The (30-31) surface plane of hexagonal BaPd3Tl2 in P6mm, hexagonal was studied in DFT (r2SCAN), where its specific surface energy equals 0.86 J/m^2. Within DFT (r2SCAN), the (011) surface plane of orthorhombic LaIn5 in Immm, orthorhombic is found to have a specific surface energy of 0.65 J/m^2. Ni(i) in tetragonal Cu2BeSnSe4 in I-4, tetragonal was studied in the study of a defect in HSE06 (with r2SCAN's lattice and size correction), where its depth of the defect donor level from the conduction band edge (HSE06 hybrid functional) equals 0.44 eV and its depth of the deepest CTL from the closest band edge (HSE06 hybrid functional) equals 0.44 eV. Within r2SCAN+rVV10, tetragonal ScAsTe in P4/nmm, tetragonal is found to have a magnetic moment per atom of 0.00 μB/atom. Within DFT (r2SCAN), monoclinic La3Mg7Ir4 in C2/m, monoclinic is found to have a magnetic moment per atom of 0.00 μB/atom. Within DFT (r2SCAN), orthorhombic V5Si in Cmmm, orthorhombic is found to have a density of 6.00 g/cm³, an energy relative to competing phases of 69 meV atom⁻¹, a cohesive energy E_c of 4.95 eV atom⁻¹ and a density of states at the Fermi level of 0.79 per eV per atom. Ca2Pd12Ge7 in P-6 was studied in DFT (r2SCAN), where its cell volume per atom equals 16.5 Å3/atom. ZnGeTeO6 in P312 was studied in hybrid DFT (HSE06), where its calculated direct gap E_g^dir equals 4.24 eV, its bandgap calculated with spin–orbit coupling (SOC) equals 4.06 eV, its density equals 6.16 g/cm³ and its energy relative to competing phases equals -1 meV atom⁻¹. Within DFT (r2SCAN), monoclinic LuZnGaO4 in C2/m, monoclinic is found to have a compression modulus of 167 GPa. Within r2SCAN+rVV10, cubic Ag3Sn2Ge3P6 in I-43m, cubic is found to have a cell volume per atom of 20.6 Å3/atom. As measured, it has a volume of 20.26 Å³/atom (diffraction). Within r2SCAN+D4, PrTeSe2 in Cmcm is found to have a G of 26 GPa and a Young modulus of 66 GPa. tetragonal ZnIn2GeP4 in I-42m, tetragonal was studied in G0W0 with spin-orbit coupling, where its calculated band-gap energy equals 1.69 eV.